Calculated properties

- KNaSe in F-43m: DFT-r2SCAN cell parameter a 7.295 angstrom, mass per unit volume 2.414 g cm⁻³, average nearest-neighbour interatomic distance 3.159 angstrom, average distance d_avg from K to the 4 nearest atoms 3.159 angstrom
- (11-20)-oriented trigonal Al1 In2 P3 surface in #156, 6.2 Å film: DFT-HSE06 calculated band gap 1.37 eV
- TaTiSe4 in P-6m2: optB88-vdW density of electronic states g(E) within roughly 0.4 eV on either side of the Fermi level 0.595 states/eV per atom
- C1 Cs1 N1 S1, (100)-oriented film, about 8 Å thick, with Se for the outermost S: DFT-PBE average nearest-neighbour interatomic distance 1.828 angstrom, thickness d from the bottommost to the topmost atom 8.001 angstrom, substituent–host nearest-neighbor distance in the film 1.798 angstrom
- hexagonal Nb1 S1 in #187, Ta substituting for Nb (Ta_Nb), 12.5% Ta: DFT-PBEsol density of electronic states g(E) within roughly 0.4 eV on either side of the Fermi level 0.578 states/eV per atom
- monoclinic Ba1 O12 Sb4 Sr1 in #10, neutral vacancy on the O sublattice (V_O) (site 3 of 4), 36-atom cell, from the pure elements: DFT-PBE (remark: doubtful) E_f 3.66 eV
- (11-20)-oriented trigonal Al1 Ga2 N3 surface in #156, 4.7 Å film: PBE0@PBE calculated band gap 3.30 eV; vs measured: Al1 Ga2 N3 (alloy, P63mc): band gap = 4.09 eV (film, photoluminescence peak)
- Ta2NbN3 in P-62c: DFT-r2SCAN density of electronic states g(E) within roughly 0.4 eV on either side of the Fermi level 0.104 states/eV per atom
- orthorhombic B4 Ru1 Zn1 in #25, neutral vacancy on the B sublattice (V_B) (site 2 of 2), 24-atom cell: DFT-PBE mean outward relaxation of the nearest neighbours around the defect -0.027 angstrom, largest displacement magnitude among host-lattice atoms 0.179 angstrom
- trigonal Mo2 S2 Se1 Te1 in #156, Al substituting for Mo (Al_Mo) (site 4 of 4), 1 in 12: DFT (LDA) (remark: doubtful) net μ_spin per cell 0.125 Bohr magnetons, largest local magnetic moment (spin contribution) 0.118 Bohr magnetons
- (100)-oriented orthorhombic Al2 As2 In1 P1 surface in #44, 6.1 Å film: HSE06@PBE EA 4.63 eV
- (0001)-oriented hcp Zr surface, 15.4 Å film: ADP (force field) surface formation energy 0.90 J/m2; vs measured: Zr (α (hcp), P63/mmc): mean surface energy = 1.9 J/m²
- rhombohedral Cr1 Si1 Te3 in #148, atomically thin sheet, 1 layer: r2SCAN+rVV10 cleavage energy 0.28 J/m2
- tetragonal As2 Ni4 Ti1 in #136: DFT-PBEsol mass per unit volume 8.201 g cm⁻³, average nearest-neighbour interatomic distance 2.364 angstrom, cell parameter a 6.868 angstrom, c lattice constant 3.713 angstrom, average distance d_avg from Ti to the 18 nearest atoms 2.963 angstrom
- orthorhombic Al3 Ga2 Sb5 in #44: DFT-r2SCAN V/N 29.3 Å³/atom
- Sr3LaSi8 in R32, As substituting for Si (site 1 of 2), 1 in 16: r2SCAN+SOC (remark: doubtful: it includes the strain energy of another functional's geometry) energy of substitution -0.30 eV
- monoclinic Mo1 S3 Se3 W2 in #8, atomically thin sheet, 1 layer: vdW-DF-cx (remark: doubtful: it includes the strain energy of another functional's geometry) E_form -0.72 eV/atom
- trigonal Cd2 Mg1 S4 Zn1 in #156: DFT-PBEsol cell parameter a 4.002 angstrom, c lattice constant 13.14 angstrom, mass per unit volume 4.032 g cm⁻³, average nearest-neighbour interatomic distance 2.421 angstrom, average distance d_avg from Cd to the 4 nearest atoms 2.503 angstrom
- (100)-oriented tetragonal Li1 Sc1 surface in #129, 8.0 Å film: DFT-PBEsol surface formation energy 0.94 J/m2
- (110)-oriented tetragonal Ge1 Si1 W1 surface in #107, 6.9 Å film: DFT-PBE density of electronic states g(E) within roughly 0.2 eV on either side of the Fermi level 0.641 states/eV per atom
- trigonal Be1 Cl2 in #164, atomically thin sheet, 1 layer: optB88-vdW E_vac − E_VBM 7.86 eV
- zinc-blende AlP in F-43m, (110) surface, 9.7 Å film: r2SCAN+rVV10 calculated Eg (direct) 1.590 eV; vs measured: bulk AlP (zincblende, F-43m): smallest direct gap = 3.63 eV (4 K, optical)
- (111)-oriented fluorite-type CoSi2 surface, 9.2 Å film: DFT-PBE work function φ 5.21 eV; vs measured: CoSi2 (Fm-3m): work function = 4.4 eV (approximate mid-value of reported values)
- trigonal Al1 As3 Ga1 In1 in #156, Zn substituting for Al (Zn_Al) (site 2 of 2), 12.5% Zn: DFT-PBEsol cell parameter a 4.089 angstrom, c lattice constant 20.35 angstrom, mean distance between the dopant and its 4 nearest neighbours 2.455 angstrom, relative variation of the volume per atom -0.351 %
- Sr4Zr3TiO12 in Im-3m: DFT (LDA) (remark: doubtful: it includes the strain energy of another functional's geometry) SrTiO3–SrZrO3 mixing energy (Pm-3m endmembers as reference) 14.17 meV per atom
- (10-10)-oriented trigonal Fe1 Mn3 Te4 surface in #164, 3.5 Å film: DFT-PBEsol density of electronic states g(E) within roughly 0.2 eV on either side of the Fermi level 0.796 states/eV per atom, DOS spin polarization near EF -19.05 %, largest local magnetic moment (spin contribution) 3.707 Bohr magnetons
- trigonal Mo3 S1 Te7 W1 in #156, neutral vacancy on the Mo sublattice (V_Mo) (site 3 of 3), 36-atom cell, from the pure elements: rev-vdW-DF2 E_f 3.30 eV
- (110)-oriented cubic Cs1 K1 S1 surface in #216, 8.2 Å film: DFT-r2SCAN EA 1.25 eV
- GaSb in P3m1, Zn substituting for Ga, 1 in 18: DFT-PBE cell parameter a 4.371 angstrom, c lattice constant 7.200 angstrom, mean distance between the dopant and its 4 nearest neighbours 2.646 angstrom, relative variation of the volume per atom -0.970 %
- VNbO4 in Imm2, (100) surface, 6.0 Å film: DFT-PBE surface formation energy 0.40 J/m2
- orthorhombic O4 Si1 Sn1 in #65, neutral Sn antisite on the Si site (Sn_Si), under +1% of biaxial strain in the (001) plane ({001} on the underlying tetragonal axes), 24-atom cell, from the pure elements: RPBE (remark: doubtful: it includes the strain energy of another functional's geometry) E_f 4.33 eV
- h-ZrRuP in P-62m, As substituting for P (next to 3 Ru and 6 Zr), 16.7% As: DFT (LDA) density of electronic states g(E) within roughly 0.4 eV on either side of the Fermi level 0.540 states/eV per atom